GGA-PBEsol gives CePt2Si2 (P4/nmm) (remark: doubtful) an electronic density of states near the Fermi level (within about 0.2 eV) of 0.984 states/eV per atom. GGA-PBE predicts that wurtzite aluminium nitride (on the lattice of WN) has a C11 of 367.1 GPa, a C12 of 139.4 GPa, a C13 of -162.6 GPa, a C33 of -313.8 GPa and a C44 of 21.45 GPa. When unstrained AlN (hexagonal, P63mc) is measured, the C33 is 395 GPa (single crystal, 298 K) and the C44 is 118 GPa (single crystal, 298 K). When unstrained AlN (wurtzite, P63mc) is measured, the C11 is 390 GPa, the C12 is 149 GPa (298 K) and the C13 is 100 GPa (300 K). GFN1-xTB (tight binding) predicts that SnSi5C3Ge3 (#156) (-1% uniaxial strain along [0001]) has a theoretical band gap of 0.00 eV. GGA-PBEsol gives NbZrO4 (#31) a formation energy from the elements of -3.02 eV/atom. GGA-PBEsol gives alpha-tungsten monoboride (#141) (-3% uniaxial strain along [110], other dimensions held) (remark: doubtful: the average over energy may be far from the value at the Fermi level itself, and can even change the other way) an electronic density of states near the Fermi level (within about 0.2 eV) of 0.289 states/eV per atom. GGA-PBEsol predicts that ordered InP0.5As0.5 (#156) has an average volume per atom of 26.8 Å³ per atom. GGA-PBEsol predicts that ferroelectric sodium nitrite (+0.8% uniaxial strain along [010]) has a conduction-band effective mass of 2.89 mₑ. GGA-PBE gives Ti2ZnSn (Pmmm) (at 4.5 GPa) an electronic density of states near the Fermi level (within about 0.2 eV) of 0.730 states/eV per atom and a Fermi velocity averaged over the Fermi surface of 3.329 10⁵ m/s. GGA-PBE predicts that ordered Hf0.5Zr0.5O2 (#11) has a conduction-band effective mass of 0.90 mₑ. GGA-PBE gives VAlO3 (#161) (spins ferromagnetic) an electronic density of states near the Fermi level (within about 0.2 eV) of 0.675 states/eV per atom, a spin polarisation of the electronic states near the Fermi level of 100 % and a largest on-site spin moment of 1.531 μ_B. PBE+U gives Sr2LuCr3O8 (#123) an average volume per atom of 12.6 Å³ per atom. GGA-PBE gives PtCu (Amm2) an electronic density of states near the Fermi level (within about 0.2 eV) of 0.865 states/eV per atom and a Fermi velocity averaged over the Fermi surface of 4.349 10⁵ m/s. r²SCAN gives Zn3SSeTe (#156) a lowest zone-center optical phonon frequency (negative if imaginary) of 31.63 cm^-1. PET-OMat-S+D3(BJ) (machine-learned potential) gives ordered HgTe0.25Se0.5S0.25 (#111) (remark: without LO-TO splitting) a highest-frequency Γ mode without LO–TO splitting of 224 cm^-1. LDA predicts that an isolated sheet of ordered Sn0.375Ge0.625S0.5Se0.5 (+3% biaxial strain in its plane) has a directionally averaged hole effective mass (harmonic mean) of 0.320 mₑ. LDA gives zinc monoselenide (ZnSe) (#225) an average volume per atom of 18.1 Å³ per atom. Experimentally, ZnSe (F-43m) has a volume of 22.55 Å³/atom (diffraction). BLYP gives W2SO9 (#65) (at 6 GPa) an average volume per atom of 13.5 Å³ per atom. r²SCAN+rVV10 gives Zn3SeTe2 (#156) a theoretical minimum direct energy gap of 1.126 eV. rev-vdW-DF2 predicts that Cs4ZrSnI12 (#166) (+2.25% biaxial strain in the (11-20) plane, other dimensions held) has a theoretical minimum direct energy gap of 0.598 eV. GGA-PBEsol predicts that LiCuS (P63/mmc) (+2% biaxial strain in the (0001) plane) has a conduction-band effective mass of 0.13 mₑ. PET-OMat-S (machine-learned potential) predicts that ordered W0.75Mo0.25O3 (#25) (+3% uniaxial strain along [001]) has an average volume per atom of 14.6 Å³ per atom. LDA gives rock-salt NaCl (#225) (+1% uniaxial strain along [001]) (remark: doubtful; without LO-TO splitting) a highest-frequency Γ mode without LO–TO splitting of 201 cm^-1. In the lab, NaCl (Fm-3m) shows a highest zone-centre phonon of 164 cm⁻¹ (film, far-infrared transmission). LDA gives an isolated sheet of vanadium trichloride (VCl3) an E_vac − E_F of 5.94 eV. MACE-MPA-0 (machine-learned potential) predicts that BaSrO2 (P4/mmm) has an average volume per atom of 19.8 Å³ per atom.